First-principles data

compound	symmetry	functional	V/N [A^3/atom]	experiment
CoNiGeSi	Pmc21	PBE	13	-
NiSbS	P213	PBE	18	volume = 17.41 Å³/atom (diffraction)
Na4Ta3NbO12	Im-3m, no. 229	SevenNet-0 (machine-learned potential)	13	-
Co	Fd-3m, no. 227	PBEsol	11	Co (Fm-3m): volume = 11.13 Å³/atom (diffraction)